r²SCAN gives orthorhombic MoW2O9 (Cmmm) (remark: doubtful: it includes the strain energy of another functional's geometry) an enthalpy of formation of -2.1 eV/atom. r²SCAN gives MoO3 (Pm-3m) an enthalpy of formation of -2.0 eV/atom. Experimentally, MoO3 (Pnma) has a formation enthalpy of -755 kJ/mol, or -1.956 eV/atom (298 K). r²SCAN+rVV10 gives rhombohedral ordered GeS0.75Te0.25 (R-3m) (remark: doubtful: it includes the strain energy of another functional's geometry) an enthalpy of formation of -0.1 eV/atom. optB86b-vdW gives SnZn2O3 (P3m1) (remark: doubtful: it includes the strain energy of another functional's geometry) an enthalpy of formation of -1.4 eV/atom. rev-vdW-DF2 gives Cs2BaSnBr2Cl4 (I4/mmm) an enthalpy of formation of -2.0 eV/atom. GGA-PBE predicts that SiSn (F-43m) has an enthalpy of formation of 0.1 eV/atom. PET-MAD-S 1.6 (machine-learned potential) gives trigonal ordered In0.25Sc0.25Al0.5N (P3m1) an enthalpy of formation of -1.2 eV/atom. optB86b-vdW predicts that orthorhombic NbBiPb2O6 (Amm2) (remark: doubtful: it includes the strain energy of another functional's geometry) has an enthalpy of formation of -1.8 eV/atom. MS2 gives Co2FeAl (Cmmm) (Cmmm order with 67% unlike pairs) (remark: doubtful: it includes the strain energy of another functional's geometry) an enthalpy of formation of -0.5 eV/atom. As measured, Co2FeAl (alloy, Pm-3m) has a formation enthalpy of -90 kJ/mol (298 K, high-temperature direct synthesis calorimetry). GGA-PBEsol gives TaWMo2N4 (P3m1) an enthalpy of formation of -0.7 eV/atom. SevenNet-l3i5+D3(BJ) (machine-learned potential) predicts that NaAgN2O4 (Cm) (remark: doubtful: it relaxed to a cell whose proportions differ from the given one's by over 8%) has an enthalpy of formation of -0.6 eV/atom. LDA gives cubic NiCoSi (F-43m) (remark: doubtful) an enthalpy of formation of -0.1 eV/atom. GGA-PBEsol gives MgNiCr4O8 (F-43m) (remark: doubtful) an enthalpy of formation of -1.9 eV/atom. PBE+D3(BJ) predicts that TaSe2 (P63/mmc) has an enthalpy of formation of -0.8 eV/atom. GGA-PBE predicts that hexagonal WSeTe (P6_3mc) (remark: doubtful: it includes the strain energy of another functional's geometry) has an enthalpy of formation of -0.2 eV/atom. GGA-PBEsol predicts that AlInGa2O6 (R3) has an enthalpy of formation of -2.2 eV/atom. LDA gives tetragonal Ru2HfSrSi2 (P4mm) (remark: doubtful: it includes the strain energy of another functional's geometry) an enthalpy of formation of -0.5 eV/atom. GGA-PBE gives trigonal Al3N2P (P3m1) (remark: doubtful: it includes the strain energy of another functional's geometry) an enthalpy of formation of -0.9 eV/atom. r²SCAN gives cubic GeTi2O4 (Fd-3m) (remark: doubtful: it includes the strain energy of another functional's geometry) an enthalpy of formation of -2.4 eV/atom. PET-OMat-S (machine-learned potential) predicts that Ca2BiBr (P-6m2) has an enthalpy of formation of -1.2 eV/atom. GGA-PBEsol predicts that IrCoSi (Pm) has an enthalpy of formation of -0.5 eV/atom. GGA-PBE predicts that cubic ordered GaAs0.75P0.25 (P-43m) has an enthalpy of formation of -0.4 eV/atom. AM05 gives tetragonal HgCa2H6 (I4/mmm) (remark: doubtful: it includes the strain energy of another functional's geometry) an enthalpy of formation of -0.2 eV/atom. PET-OMAD-S (machine-learned potential) predicts that tetragonal InAsN2 (P-4m2) has an enthalpy of formation of 0.5 eV/atom. GGA-PBEsol gives Mg2CdZnS4 (Pm) an enthalpy of formation of -1.1 eV/atom. r²SCAN+rVV10 predicts that monoclinic Al6P3AsSb2 (Pm) (remark: doubtful: it includes the strain energy of another functional's geometry) has an enthalpy of formation of -0.5 eV/atom. GGA-PBE gives Sm10CrZn3 (P63/mmc) an enthalpy of formation of 0.0 eV/atom. LDA predicts that rhombohedral ordered Hg0.5Zn0.5S0.5Se0.5 (R3m) (remark: doubtful: it includes the strain energy of another functional's geometry) has an enthalpy of formation of -0.5 eV/atom. PET-OMAD-S (machine-learned potential) gives orthorhombic PtNbSi2 (Pmmm) an enthalpy of formation of -0.6 eV/atom. WC gives monoclinic MoHfTiSi6 (P2) an enthalpy of formation of -0.6 eV/atom. r²SCAN gives monoclinic SnCs4TeS3 (Cc) (remark: doubtful: it includes the strain energy of another functional's geometry) an enthalpy of formation of -1.1 eV/atom. GGA-PBE predicts that alpha-cristobalite silicon(IV) oxide (remark: doubtful: it includes the strain energy of another functional's geometry) has an enthalpy of formation of -2.8 eV/atom. Measurements on SiO2 (P41212) find a formation enthalpy of -907.6 kJ/mol (α-cristobalite, 298.15 K).